[HSE06] Au4V [I4/mmm, No. 139] (remark: without LO-TO splitting): highest Γ-point phonon frequency = 246 cm⁻¹
[PET-MAD-S 1.6 (machine-learned potential)] Co3Si [P6_3/mmc, No. 194], -1.2% [0001] uniaxial strain (remark: without LO-TO splitting): highest Γ-point phonon frequency = 403 cm⁻¹
[r2SCAN+D4] ordered In0.5Ga0.25Al0.25P [Cm, No. 8] (remark: without LO-TO splitting): highest Γ-point phonon frequency = 430 cm⁻¹
[PBEsol] GeH6K2 [P-3m1, No. 164] (remark: without LO-TO splitting): highest Γ-point phonon frequency = 1639 cm⁻¹
[PET-OMat-S (machine-learned potential)] AsBGaN [Pmc2_1, No. 26] (remark: without LO-TO splitting): highest Γ-point phonon frequency = 817 cm⁻¹
[PET-OMat-S (machine-learned potential)] In3AlN3As [P3m1] (remark: without LO-TO splitting): highest Γ-point phonon frequency = 666 cm⁻¹
[PBEsol] BeTe3Zn2 [Imm2, No. 44] (remark: without LO-TO splitting): highest Γ-point phonon frequency = 452 cm⁻¹
[PBEsol] Hf2OTi2 [P-3m1, No. 164] (remark: without LO-TO splitting): highest Γ-point phonon frequency = 458 cm⁻¹
[r2SCAN] BaGaGeZn2 [I4mm, No. 107] (remark: without LO-TO splitting): highest Γ-point phonon frequency = 178 cm⁻¹
[PBEsol] AgAl2CuTe4 [I-4, No. 82], ε_biax = +2% in the (100) plane (remark: without LO-TO splitting): highest Γ-point phonon frequency = 312 cm⁻¹
[PBEsol] Pd4Ru2Sc3Zr3 [I4/mmm, No. 139] (remark: without LO-TO splitting): highest Γ-point phonon frequency = 261 cm⁻¹
[PET-MAD-S 1.6 (machine-learned potential)] Cu2HfZn [P4/mmm, No. 123] (remark: without LO-TO splitting): highest Γ-point phonon frequency = 197 cm⁻¹
[PET-OMat-S (machine-learned potential)] Nb3Mo3PtAl [Pmm2] (remark: without LO-TO splitting): highest Γ-point phonon frequency = 321 cm⁻¹
[PBEsol] AlCu4Ti [Cmmm, No. 65] (remark: without LO-TO splitting): highest Γ-point phonon frequency = 315 cm⁻¹
[PET-OMAD-S (machine-learned potential)] SnGeSi4 [P3m1] (remark: without LO-TO splitting): highest Γ-point phonon frequency = 478 cm⁻¹
[r2SCAN] Mg4Se3Te [Cm], -0.5% uniaxial strain along [010] (remark: without LO-TO splitting): highest Γ-point phonon frequency = 310 cm⁻¹
[MACE-MPA-0 (machine-learned potential)] TiOs2Ge [Fm-3m] (remark: without LO-TO splitting): highest Γ-point phonon frequency = 258 cm⁻¹
[r2SCAN] Mo2BC (molybdenum boron carbide) [Amm2, No. 38] (remark: without LO-TO splitting): highest Γ-point phonon frequency = 588 cm⁻¹
[r2SCAN] CuCo2Al3 [P4/mmm] (remark: without LO-TO splitting): highest Γ-point phonon frequency = 395 cm⁻¹
[PET-OMat-S (machine-learned potential)] Au2CdSiTe4 [I-4, No. 82], same cell size and shape as Au2ZnSiTe4 (remark: without LO-TO splitting): highest Γ-point phonon frequency = 322 cm⁻¹
[PBEsol] Ga2Ru [Fddd, No. 70], pressure: 3 GPa (remark: without LO-TO splitting): highest Γ-point phonon frequency = 301 cm⁻¹
[optB88-vdW] LaOBr (lanthanum oxide bromide) [P4/nmm, No. 129] (remark: without LO-TO splitting): highest Γ-point phonon frequency = 438 cm⁻¹
[MACE-MPA-0 (machine-learned potential)] CsO3 [P21], on the lattice of RbO3 (remark: doubtful: it relaxed to a cell whose proportions differ from the given one's by over 8%; without LO-TO splitting): highest Γ-point phonon frequency = 955 cm⁻¹
[PET-MAD-S 1.6 (machine-learned potential)] AuCuLaMg [R3m, No. 160] (remark: without LO-TO splitting): highest Γ-point phonon frequency = 252 cm⁻¹
[r2SCAN] Ge7STe6 [R-3m, No. 166] (remark: without LO-TO splitting): highest Γ-point phonon frequency = 201 cm⁻¹
[r2SCAN] Ni4Ti [I4/m, No. 87] (remark: without LO-TO splitting): highest Γ-point phonon frequency = 258 cm⁻¹
[PBEsol] Rb3As (trirubidium arsenide) [Fm-3m, No. 225] (remark: without LO-TO splitting): highest Γ-point phonon frequency = 90 cm⁻¹
[LDA] H2ILa [R-3m, No. 166] (remark: without LO-TO splitting): highest Γ-point phonon frequency = 1069 cm⁻¹
[PBEsol] Nb4N2PAs [P-6m2] (remark: without LO-TO splitting): highest Γ-point phonon frequency = 530 cm⁻¹
[r2SCAN] chalcopyrite copper thiogallate [I-42d, No. 122], (001) biaxial strain, ε∥ = +1.5%, ε⊥ = 0 (remark: without LO-TO splitting): highest Γ-point phonon frequency = 345 cm⁻¹ [experiment: unstrained CuGaS2 (chalcopyrite, I-42d): highest zone-centre phonon = 372 cm⁻¹ (Raman spectroscopy)]
[r2SCAN+D3(BJ)] Br2S2Zr [C2/m, No. 12] (remark: without LO-TO splitting): highest Γ-point phonon frequency = 557 cm⁻¹
[PBEsol] InAl2P2N [Imm2] (remark: without LO-TO splitting): highest Γ-point phonon frequency = 710 cm⁻¹